Calculated properties

Crystal, Symmetry, Case, Functional, Remark, Result, experiment
AgGaSeS, I2_12_12_1, (001) in-plane biaxial strain of -1%, DFT-LDA, -, "hole mass (harmonic mean over directions) 0.202 m_e; energy relative to the unstrained cell 0.952 meV/atom; mean in-plane stress, positive in tension -0.698 GPa", -
PtAuIn4, R-3m, (0001) in-plane biaxial strain of +1.5%, DFT (PBEsol), -, strain normal to the (0001) plane -1.586 %, -
1T-TiTe2, P-3m1, -, PBE+D3(BJ), -, density 6.669 g/cm³; mean distance to the nearest neighbour 2.748 Å; lattice constant a 3.696 Å; lattice constant c 6.377 Å; mean distance from the Te site to its 3 nearest neighbours 2.748 Å, "density 6.24 g/cm³, a = 3.766 Å (CdI2 type)"
rock-salt zirconium nitride, Fm-3m, (110) in-plane biaxial strain of +1.5%, r2SCAN meta-GGA, -, lowest optical phonon at the zone centre (negative if imaginary) 446.1 cm⁻¹, -
AgCuAl2, P4mm, uniaxially strained by -1.5% along [100], DFT (PBEsol), -, lattice constant c 7.645 Å; density 6.324 g/cm³; mean distance to the nearest neighbour 2.655 Å; shortest distance from Ag to its first shell of neighbours 2.757 Å; longest distance from Ag to its first shell of neighbours 2.814 Å; mean transverse strain 0.554 %, -
In2GaP3, P3m1, on the lattice of In2GaAs3, DFT (PBEsol), -, bulk modulus 41 GPa, -
CdTiSb2, P3m1, -, DFT (PBEsol), doubtful, density of states within about 0.2 eV of the Fermi level 0.341 states/eV per atom, -
HfMo3N4, P-3m1, (0001) in-plane biaxial strain of -3%, DFT (PBEsol), -, volume 9.8 Å³ per atom, -
ZrTiCN, P4/mmm, -, DFT (PBEsol), -, elastic Debye temperature 806.7 K, -
delta′-niobium nitride, P6_3/mmc, (0001) in-plane biaxial strain of +1%, DFT (PBEsol), -, volume 10.6 Å³ per atom, unstrained NbN (P63/mmc): volume 10.55 Å³/atom (diffraction)
tantalum nitride, P6_3/mmc, (0001) in-plane biaxial strain of -4.5%, DFT (PBEsol), -, volume 9.9 Å³ per atom, unstrained TaN (P63/mmc): volume 9.89 Å³/atom (diffraction)
MnAl2O4 spinel, Fd-3m, -, PBEsol+U, -, theoretical smallest direct gap 3.268 eV, -
B1 lithium chloride, -, (111) in-plane biaxial strain of +2%, SevenNet-0 (machine-learned potential), -, volume 17.4 Å³ per atom, unstrained LiCl (Fm-3m): volume 17.00 Å³/atom (diffraction)
Zn3SSeTe, P3m1, -, WC, -, density of states within about 0.2 eV of the Fermi level 0.230 states/eV per atom, -
L12 ScAl3, Pm-3m, -, DFT (PBE), -, density 3.027 g/cm³; mean distance to the nearest neighbour 2.901 Å; lattice constant a 4.103 Å; mean distance from the Al site to its 12 nearest neighbours 2.901 Å, "density 3.032 g/cm³ (X-ray density), a = 4.103 Å (L12 ordered cubic, 300 K)"
La2Cu2In, P4/mbm, -, PBE+D3(BJ), -, theoretical band gap 0.00 eV, -
Ge7Si, P3m1, -, DFT (PBEsol), without LO-TO splitting, highest zone-center phonon frequency 392 cm⁻¹, -
Pb2SSe, R-3m, (11-20) in-plane biaxial strain of +3%, DFT (PBEsol), -, volume 28.6 Å³ per atom, -
TaNbN2, P-6m2, -, PET-OMat-S (machine-learned potential), -, volume 11.0 Å³ per atom, -
Cd2SeTe, Amm2, -, MS2, -, volume 26.7 Å³ per atom, -
WGeSi, C2/m, -, r2SCAN meta-GGA, -, shortest distance from Ge to its first shell of neighbours 2.617 Å; longest distance from Ge to its first shell of neighbours 2.777 Å, -
Zn3InScO6, R3m, -, SevenNet-0 (machine-learned potential), -, elastic constant C44 39.18 GPa; Poisson's ratio (Hill average) 0.355; longitudinal speed of sound in a polycrystal 6.103 km/s; transverse speed of sound in a polycrystal 2.890 km/s; elastic Debye temperature 412.8 K, -
lithium nickel oxide, P4/mmm, -, LDA+U, -, density of states within about 0.2 eV of the Fermi level 0.406 states/eV per atom; mean Fermi velocity 4.139 10⁵ m/s, -
LaBiFe2O6, R3, "(0001) plane strained biaxially by +1.6%, remaining dimensions unchanged", DFT (PBEsol), -, density of states within about 0.2 eV of the Fermi level 0.456 states/eV per atom; spin polarisation near the Fermi level -99.69 %; largest spin moment on one atom 3.302 μB, -